DFT results

In the lab, Sr2NiWO6 (I4/m) shows a volume of 12.22 Å³/atom (diffraction).
Task: estimate the PET-OMat-S (machine-learned potential) result for cubic Sr2NiWO6 (Fm-3m).
Answer: atomic volume 12.8 Å³/atom

Q: What does DFT-PBEsol give for ordered Mg0.25Zn0.75O (I-42m)?
A: The atomic volume is 11.8 Å³/atom.

Experiment gives unstrained Li (Fm-3m) a volume of 21.35 Å³/atom (diffraction).
Q: What does MS2 give for fcc Li (+3% biaxial strain in the (111) plane)?
A: The atomic volume is 20.9 Å³/atom.

Task: estimate the DFT-PBE result for CrMnZnAl9 (P-6m2).
Answer: atomic volume 15.9 Å³/atom